- Na (Im-3m): vdW-DF-cx lattice constant a 4.259 Å; vs measured: a = 4.28 Å (bcc, 298 K)
- La3Se4 (I-43d): B3LYP lattice constant a 9.236 Å; vs measured: a = 9.048 Å (Th3P4 type)
- GdC<sub>2</sub> (I4/mmm): HSE06+D3 lattice constant a 3.673 Å, lattice constant c 6.204 Å; vs measured: a = 3.722, c = 6.295 Å
- CdGdCsSe<sub>3</sub> (Cmcm): BEEF-vdW lattice constant a 4.382 Å, lattice constant b 16.402 Å, lattice constant c 11.390 Å; vs measured: a = 4.278, b = 15.832, c = 11.155 Å (153 K, diffraction, on the paper's own axes)
- delafossite GaAgO<sub>2</sub> (R-3m): PBE0 lattice constant a 2.997 Å, lattice constant c 18.555 Å; vs measured: a = 2.991, c = 18.555 Å (3-layer polytype, powder XRD)
- goslarite (ZnSO<sub>4</sub>·7H<sub>2</sub>O): r2SCAN0 lattice constant a 6.706 Å, lattice constant b 11.799 Å, lattice constant c 11.956 Å
- RbH<sub>2</sub>PO<sub>4</sub> (I-42d): AM05 lattice constant a 7.692 Å, lattice constant c 7.318 Å; vs measured: a = 7.58, c = 7.28 Å (H2_2 (KH2PO4 type))
- VNa<sub>3</sub>B<sub>6</sub>O<sub>13</sub> (P2<sub>1</sub>2<sub>1</sub>2<sub>1</sub>): PBE+U (remark: it relaxed far from the starting structure) lattice constant a 7.778 Å, lattice constant b 10.347 Å, lattice constant c 12.878 Å; vs measured: a = 7.736, b = 10.188, c = 12.57 Å (273 K, diffraction, on the paper's own axes)